DFT results

compound & symmetry & system & observed & theory & remark & computed energy band gap [eV] \\
\hline
LuCo$_{2}$GeSi & I4mm & - & - & SCAN & - & 0.00 \\
Pd$_{2}$SeS$_{3}$ & Pc & - & - & TPSS & - & 0.00 \\
Cs$_{2}$HfF$_{6}$ & Fm-3m & at 5 gigapascals & - & DFT-PBEsol & doubtful & 7.76 \\
InAlPSb & R3m & (0001)-plane biaxial strain: -2% & - & DFT-HSE06 & - & 0.80 \\
BaSrHf2O6 & P4/mmm & +2% biaxial strain in the (100) plane & - & HSE06@PBE & - & 5.30 \\
AsI3 & P63 & - & AsI3 (R-3): band gap 2.54 eV (single crystal, linear extrapolation to 0 K) & HSE06@PBE & - & 2.73 \\
HfZr$_{3}$S$_{2}$Se$_{6}$ & Pm & -1.5% axial strain in the [010] direction & - & PBE+D3(BJ) & doubtful: the gap is so narrow that the bands may be crossed or inverted & 0.11 \\
MgZn3O4 & Cc & - & Mg0.25Zn0.75O (alloy, wurtzite, P63mc): band gap 3.8 eV (film, 300 K, optical absorption) & DFT (LDA) & - & 1.31 \\
K$_{2}$SbNbO$_{6}$ & Pmm2 & (100)-plane biaxial strain: -3% & - & PBE0@PBE & - & 3.67 \\
Mg6ZnSn & P4/mmm & - & - & DFT (LDA) & - & 0.00 \\
IrRhAl2 & P4/mmm & - & - & DFT (LDA) & - & 0.00 \\
LaTiAsO$_{6}$ & P312 & with the lattice vectors of LaTiSbO$_{6}$ & - & DFT-r2SCAN & - & 2.63 \\
InAl2As2P & P3m1 & - & - & HSE06+D3(BJ) & - & 2.15 \\
HfZrTiSiO$_{8}$ & I-4m2 & (001)-plane biaxial strain: +1.6% & - & DFT-PBEsol & - & 3.60 \\
Mg3Bi2 & Pn-3m & - & Mg3Bi2 (amorphous): optical gap 0.42 eV (film, annealed at 200 K, 40.4 at.% Bi, optical absorption) & DFT (LDA) & - & 0.00 \\
Sn2SSe2Te & P3m1 & - & - & rSCAN & - & 0.00 \\
BaCaTi$_{2}$O$_{6}$ & Fm-3m & - & - & DFT (LDA) & - & 1.82 \\
zincblende BP & - & - & band gap 2.0 eV (298 K) & GW (G0W0@LDA) & - & 1.99 \\
Ge$_{2}$S$_{3}$Se & - & 2D slab & - & PW91 & - & 0.15 \\
CeNi$_{4}$Pb & Cmmm & - & - & rSCAN & - & 0.00 \\
SnGeO$_{4}$ & Cmmm & +1.6% strain along the [100] axis, no transverse cell relaxation & - & HSE06@PBE & - & 2.14 \\
cubic SrTiO$_{3}$ & Pm-3m & - & band gap 3.2 eV (powder, photoelectrochemical photocurrent spectrum) & DFT-HSE06 & - & 3.33 \\
MnCrP$_{8}$ & C2 & - & - & TPSS & - & 0.00 \\
SnSiGe$_{2}$ & Cm & (100)-plane biaxial strain: -3%, cell clamped out of plane & - & DFT-PBEsol & - & 0.00 \\
Fe$_{4}$Ni & R-3m & - & - & DFT-PBEsol & - & 0.00 \\
GeZrO$_{4}$ & P-4m2 & with the lattice vectors of HfZrO$_{4}$ & - & GW (G0W0@LDA) & - & 0.73 \\
SiH & P-3m1 & (0001)-plane biaxial strain: -2% & - & GW (G0W0@PBE) & - & 3.03 \\
As$_{4}$Se$_{3}$S$_{3}$ & - & 2D slab, -1% uniaxial strain along the shortest lattice vector & - & DFT-PBE & - & 1.93 \\
Hf$_{4}$N$_{3}$ & I4/mmm & (001)-plane biaxial strain: +1% & - & rev-vdW-DF2 & - & 0.00 \\
Mg$_{4}$H$_{7}$F & Amm2 & -1% axial strain in the [010] direction & - & HSE06@PBE & - & 5.07 \\
KNi$_{2}$Se$_{2}$ & I4/mmm & - & band gap 0 eV (a metal, no gap) & PW91 & - & 0.00 \\
PbSrTi$_{2}$O$_{6}$ & P4/mmm & - & Pb0.5Sr0.5TiO3 (alloy): optical gap 3.55 eV (film) & revTPSS & - & 1.58 \\